When C8H32B6CrO2 [P2_1/c, no. 14] (P = 6 GPa) is calculated with r²SCAN+SOC (remark: not the ground state; doubtful: the run may have ended in a false, metastable or unconverged electronic or spin state), the net spin moment is 0.04 Bohr magnetons per atom.
When FeKO3 [R-3, no. 148] is calculated with HSE12, the net spin moment is 0.00 Bohr magnetons per atom.
We ran SCAN on Ti2ZrMoO8 [P422, no. 89] (P = 4.5 GPa) and found that its net spin moment is 0.17 Bohr magnetons per atom.
When InFe4Ti [F-43m, no. 216] (biaxially strained by +2.4% in the (111) plane, cell otherwise fixed) is calculated with LDA (remark: doubtful), the net spin moment is 0.96 Bohr magnetons per atom.
We ran WC on NiPdCoFe [P2/m, no. 10] ((001) plane strained biaxially by +1%) and found that its net spin moment is 1.39 Bohr magnetons per atom. Experiment gives unstrained Fe0.25Co0.25Ni0.25Pd0.25 (alloy, Fm-3m) a saturation moment per atom of 1.458 μB (50 K, isothermal magnetization curve).
When CoSr2B2O6 [C2/m, no. 12] is calculated with TPSS, the net spin moment is 0.27 Bohr magnetons per atom.
When Au3MnTi4 [P4/mmm, no. 123] is calculated with r²SCAN+rVV10, the net spin moment is 0.23 Bohr magnetons per atom.
We ran LDA on TiMnTe4 [P-3m1] (+3% biaxial strain in the (0001) plane) and found that its net spin moment is 0.42 Bohr magnetons per atom.
We ran HSE06 on CoMo5Ti2 [Pmmm, no. 47] and found that its net spin moment is 0.15 Bohr magnetons per atom.
When MnSe [P-3m1] (-1% biaxial strain in the (0001) plane) is calculated with LDA+U, the net spin moment is 0.00 Bohr magnetons per atom.
When Co6Rh [C2/m, no. 12] is calculated with PBEsol, the net spin moment is 1.48 Bohr magnetons per atom.
We ran OFR2 on Ce2Se2BrCl [P-4m2, no. 115] and found that its net spin moment is 0.33 Bohr magnetons per atom.
When a 2D slab of NpI3 is calculated with PBEsol+U, the net spin moment is 1.00 Bohr magnetons per atom.
We ran HSE06+D3(BJ) on V2ZrHfSe8 [P2/m, no. 10] and found that its net spin moment is 0.17 Bohr magnetons per atom.
We ran r²SCAN+rVV10 on C8H5NiS5 [P2_1, no. 4] (P = 6 GPa) and found that its net spin moment is 0.05 Bohr magnetons per atom.
When AlB2-type MnB2 (+2.25% shear, axes [1-100] and [0001]) is calculated with PBEsol, the net spin moment is 0.00 Bohr magnetons per atom. In experiments on unstrained MnB2 (AlB2 type, P6/mmm), the saturation moment per atom is 0.0833 μB (bulk magnetic measurements).